Calculated properties

Calculations on ordered MgSe0.25Te0.75 in Cm (+3% equibiaxial strain in (001)) with PBE yield an a-axis lattice constant of 17.11 Å, a b lattice parameter of 4.654 Å, a c-axis length of 7.675 Å, a density of 3.502 g cm⁻³, an average distance from each atom to its closest neighbor of 2.729 Å and a minimum distance from Se to its nearest neighbors of 2.651 Å.
With PBE, we obtain for C1 Nb1 Pb1 Sn1 in P3m1 (at a pressure of 1 GPa) a near-Fermi-level density of states (DOS, window half-width ≈ 0.2 eV) of 0.672 states/eV per atom.
With PBE+D3(BJ), we obtain for α-elemental tin in Fd-3m ([001] axis strained uniaxially by -0.8%) a cell volume per atom of 35.9 Å3/atom. As measured, unstrained Sn (Fd-3m) has a volume of 34.19 Å³/atom (diffraction).
With PET-OMAD-S (machine-learned potential), we obtain for C1 N3 Ti4 in R-3m (-0.75% equibiaxial strain in (0001)) a total energy per atom referenced to zero strain of 1.710 meV/atom and an avg. in-plane stress (+ = tension) of -3.902 GPa.
With LDA, we obtain for Hg2 Mg1 S3 in P3m1 an elastic stiffness constant C33 of 90.09 GPa, an elastic stiffness constant C44 of 13.40 GPa, a Voigt-Reuss-Hill Poisson ratio ν_VRH of 0.389, an aggregate compressional wave velocity VP of 3.749 km s⁻¹, a shear sound speed (polycrystalline) of 1.601 km s⁻¹ and a ΘD (elastic) of 186.2 K.
Calculations on a sheet of SnTe with HSE06@PBE yield an E_vac − E_CBM of 3.13 eV.
Calculations on ordered Ga0.5Al0.5P in P3m1 with r²SCAN yield a density of 3.232 g cm⁻³, an average distance from each atom to its closest neighbor of 2.363 Å, an a-axis lattice constant of 3.852 Å, a c-axis length of 25.37 Å and an average P-site bond length (4 nearest neighbors) of 2.365 Å.
With PBEsol, we obtain for O8 Ti3 V1 in Cm a cell volume per atom of 11.7 Å3/atom.
With PBEsol, we obtain for rutile magnesium difluoride in P42/mnm a static relative permittivity of 5.4. As measured, it has a static permittivity of 5.5.
With HSE06@PBE, we obtain for a 2D slab of Ag1 I2 In1 (uniaxial ε = +1.6% along the shortest lattice translation) a calculated band gap Eg of 2.80 eV.
Calculations on half-Heusler ScNiSb with LDA yield a calculated band gap Eg of 0.27 eV. In experiments on ScNiSb (F-43m), the band gap is 0.38 eV (Arrhenius fit of resistivity).
Calculations on β-H2NiO2 (at a pressure of 2 GPa) with r2SCAN+rVV10 yield a cell volume per atom of 7.2 Å3/atom. Experimentally, H2NiO2 (P-3m1) at ambient pressure has a volume of 7.80 Å³/atom (293 K, diffraction).
With optB88-vdW, we obtain for O6 Ru1 Sn1 Sr2 in I4/m (at a pressure of 10 GPa) a near-Fermi-level density of states (DOS, window half-width ≈ 0.2 eV) of 0.503 states/eV per atom, a spin polarisation of the electronic states near the Fermi level of -99.53 % and a maximum site-projected spin moment of 1.366 Bohr magnetons.
Calculations on Al2 In1 La2 Sb1 in Imm2 with r²SCAN yield a cell volume per atom of 27.2 Å3/atom.
With PBE, we obtain for Ge4Si3 in R3m (-2.4% biaxial strain in the (0001) plane) a total energy per atom referenced to zero strain of 15.04 meV/atom and an avg. in-plane stress (+ = tension) of -4.693 GPa.
Calculations on a sheet of CrMoO6 (-1% biaxial strain in its plane) with r²SCAN (remark: doubtful) yield an E_vac − E_CBM of 7.74 eV.
With GFN1-xTB (tight binding), we obtain for InAl3P2As2 in R3m (-2.25% biaxial strain in the (0001) plane) a cell volume per atom of 22.0 Å3/atom.
With r²SCAN, we obtain for ordered TlCl0.5Br0.5 in P4/mmm a hole effective mass mh* harmonically averaged over directions of 0.464 mₑ.
Calculations on Ca3 Cr1 Mn2 O8 in P21 with PBE+U yield a ΔEf of -2.62 eV atom⁻¹.
With PBE+U, we obtain for Eu4 O10 Ti3 in I4/mmm a cell volume per atom of 12.9 Å3/atom.
Calculations on H2S in P42nm with PBE0@PBE yield a calculated direct band gap of 6.537 eV.
Calculations on orthorhombic barium metagermanate with r²SCAN yield a density of 5.018 g cm⁻³, an average distance from each atom to its closest neighbor of 1.926 Å, an a-axis lattice constant of 4.619 Å, a b lattice parameter of 5.738 Å, a c-axis length of 12.88 Å and a shortest interatomic distance involving Ba of 2.643 Å. Measurements on BaGeO3 (hexagonal) find a density of 4.73 g/cm³.
Calculations on As3 Rb1 Zn4 in P4/mmm with PBEsol yield an a-axis lattice constant of 4.123 Å, a c-axis length of 10.27 Å, a density of 5.440 g cm⁻³ and an average distance from each atom to its closest neighbor of 2.644 Å. As measured, it has a = 4.171, c = 10.355 Å (200 K, diffraction).
With MS2, we obtain for Ir1 O4 Ru1 in Cmmm a near-Fermi-level density of states (DOS, window half-width ≈ 0.2 eV) of 0.437 states/eV per atom.